Task: estimate the LAK result for monoclinic Co2P2O7 (cobalt pyrophosphate) (P2_1/c).
Answer: net moment 0.55 μB/atom

Experimentally, unstrained Li3N (P6/mmm) has a static permittivity of 10.5 (in the basal plane, infrared reflectivity).
Task: estimate the r²SCAN+D4 result for Li3N (P6/mmm) (+2% biaxial strain in the (0001) plane).
Answer: static permittivity 10.5

Task: estimate the DFT-LDA result for tetragonal VBBiO (P4/nmm) (remark: doubtful: it includes the strain energy of another functional's geometry).
Answer: energy of formation -0.17 eV/atom

Task: estimate the GGA-PBEsol result for rhombohedral BiAlBr6 (R-3).
Answer: energy of formation -1.00 eV/atom